Compound	Symmetry	Functional	Result	expt.
Ru3IrO8	P2/m	DFT (LDA)	formation energy from the elements -1.34 eV per atom	-
Fe3Ge	Pm-3m	DFT-PBEsol	DOS within ~0.2 eV of EF 0.752 states/eV per atom; spin polarisation of the electronic states near the Fermi level -62.53 %; largest local spin magnetic moment μ_spin 2.103 μB	ordered moment 2.2 μB (for Fe, magnetization and Mossbauer spectroscopy)